DFT results

1. CuHg₂BS₄ (I-4): vdW-DF3-opt1 computed lowest direct band-gap energy E_dir 0.150 eV
2. PbZn₃Se₂Te₂ (Pm): r²SCAN+SOC (remark: doubtful: it includes the strain energy of another functional's geometry) formation energy per atom -0.54 eV per atom
3. La₂BiO₂ (I4/mmm), +2.25% shear strain between [001] and [100]: r²SCAN+D4 density of states within about 0.2 eV of the Fermi energy 0.153 states/eV per atom
4. antiperovskite Sc₃InN: DFT-HSE06 formation energy per atom -1.23 eV per atom
5. VAgGa₂ (P4/mmm): PET-OMAD-S (machine-learned potential) lowest zone-center optical phonon frequency (negative if imaginary) 36.63 cm-1
6. CdBeSSe (Pmn21): OFR2 volume per atom 20.6 Å^3/atom
7. NbTaMo₄ (P3m1): BEEF-vdW density of states within about 0.2 eV of the Fermi energy 0.507 states/eV per atom
8. VIr₅ (P4/mmm): DFT-PBEsol density of states within about 0.2 eV of the Fermi energy 0.862 states/eV per atom, shear modulus (VRH average) 210.7 GPa, E_VRH 528.3 GPa, C11 697.4 GPa, C12 143.1 GPa, C13 239.6 GPa
9. Li₂TiTeO₆ (R3): SCAN+rVV10 formation energy per atom -2.29 eV per atom
10. Ba₄Si₃O₁₀ (I4/mmm): LAK (remark: doubtful: it includes the strain energy of another functional's geometry) formation energy per atom -2.74 eV per atom
11. L12 TiPt₃: rSCAN formation energy per atom -0.90 eV per atom
12. Zn₄AsPN₆ (Cm), +2% biaxial strain in the (010) plane: DFT-PBEsol volume per atom 11.2 Å^3/atom
13. La₂AgCuSi₂ (P-6m2): DFT (LDA) formation energy per atom -0.58 eV per atom
14. Ag2SeI4 (I4/m): MACE-MPA-0 (machine-learned potential) formation energy per atom -0.26 eV per atom
15. Ga₂Al₂Te₃S₃ (Cm): SCAN+rVV10 formation energy per atom -0.66 eV per atom
16. WC-type zirconium monotelluride, -1.5% uniaxial strain along [11-20]: DFT-r2SCAN (remark: without LO-TO splitting) maximum zone-center phonon frequency (no LO-TO splitting) 205 cm-1
17. InGaN₂ (P3m1), -3% uniaxial strain along [0001]: GFN1-xTB (tight binding) volume per atom 14.8 Å^3/atom
18. MgTiN2 (R-3m), +2% biaxial strain in the (0001) plane: revM06 computed lowest direct band-gap energy E_dir 4.347 eV
19. Cd₂Hg₃STe₄ (Cm), -1.6% uniaxial strain along [010]: N12 volume per atom 32.8 Å^3/atom
20. Si2Ge3 (R3m): DFT (LDA) (remark: doubtful: it includes the strain energy of another functional's geometry) formation energy per atom 0.02 eV per atom
21. VAu₂ (Cmcm): DFT-r2SCAN volume per atom 16.7 Å^3/atom [observed: volume = 15.93 Å³/atom (diffraction)]
22. LaPbSbO₆ (P312), +1% biaxial strain in the (11-20) plane: DFT-r2SCAN volume per atom 15.1 Å^3/atom
23. YNiBi (P6₃/mmc): WC (remark: doubtful: the k-mesh, or the interpolation on it, may be too coarse) density of states within about 0.2 eV of the Fermi energy 0.431 states/eV per atom
24. Be₂Ru (P6₃/mmc): r²SCAN+D3(BJ)-ATM volume per atom 9.4 Å^3/atom